Calculated properties

* monoclinic SnGe₅Te₆ (space group Pm), neutral Te vacancy (site 3 of 4), 24-site supercell: r2SCAN meta-GGA calculated widest gap near the Fermi level 0.231 eV, calculated gap between filled and empty levels 0.000 eV
* Hf₃Ti₂S₄Se₆, neutral antisite Hf on the Ti sublattice (next to 4 S and 2 Se) in a sheet, 30-site supercell: HISS calculated widest gap near the Fermi level 1.361 eV, calculated gap between filled and empty levels 1.361 eV
* rhombohedral Ga₂Al₃P₂Sb₃ (space group R3m): MN12-SX calculated widest gap near the Fermi level 1.050 eV, calculated gap between filled and empty levels 1.050 eV
* orthorhombic B₄PAs₂Sb (space group Pmm2), neutral native P interstitial, 64-site supercell: HSE06 hybrid DFT calculated widest gap near the Fermi level 0.842 eV, calculated gap between filled and empty levels 0.281 eV, net spin moment of the cell 1 μB, largest spin moment on one atom 0.103 μB
* rhombohedral La₄Ti₃O₁₂ (space group R3̄), Ta substituting for Ti (site 2 of 2), 1 of 6 replaced: DFT (PBEsol) calculated widest gap near the Fermi level 2.994 eV, calculated gap between filled and empty levels 0.000 eV [measured: La4Ti3O12 (R-3): optical gap = 3.9 eV (at an unstated temperature, from a diffuse-reflectance Tauc plot, on a powder)]
* trigonal CdZn₂STe₂ (space group P3m1): revM06 calculated widest gap near the Fermi level 3.068 eV, calculated gap between filled and empty levels 3.068 eV
* monoclinic zinc molybdenum oxide, Fe substituting for Zn, 1 of 4 replaced: r2SCAN+rVV10 (remark: doubtful) calculated widest gap near the Fermi level 1.521 eV [measured: ZnMoO4 (P2/c): optical gap = 3.17 eV (at an unstated temperature, by optical absorption, on a powder of microcrystals)]
* orthorhombic InAl₃P₂Sb₂ (space group Cmm2): DD-r2SCANH calculated widest gap near the Fermi level 1.286 eV, calculated gap between filled and empty levels 1.286 eV